Computed values

According to rev-vdW-DF2, olivine-type Cd2GeO4 in Pnma has a volume of 13.9 Å³ per atom. In experiments on it, the volume is 13.54 Å³/atom (diffraction).

At the HSEsol level, B2 ZrRu in Pm-3m shows a volume of 16.8 Å³ per atom. Measurements on ZrRu (Pm-3m) find a volume of 17.21 Å³/atom (diffraction).